Calculated properties

Calculations on trigonal Te (P3121) with optB88-vdW yield a calculated minimum direct band gap of 0.12 eV. Experiment gives it a band gap of 0.34 eV (300 K). Calculations on monoclinic thorium dicarbide with OFR2 yield a lattice parameter along the a axis of 6.683 angstrom, a b of 4.228 angstrom, a lattice parameter c of 6.689 angstrom and a β angle of 103.63 degrees. Experiment gives ThC2 (C2/c) a = 6.691, b = 4.231, c = 6.744 Å (monoclinic C2/c, powder, on the paper's own axes). Calculations on Er3Al5O12 (Ia-3d) with r²SCAN+rVV10 yield an average volume per atom of 10.5 Å³ per atom. In the lab, it shows a volume of 10.75 Å³/atom (295 K, diffraction). Calculations on KEuPSe4 (P21/m) with r²SCAN0 yield a calculated energy band gap of 2.87 eV. Experimentally, KEuPSe4 (P21/m) has a band gap of 1.88 eV.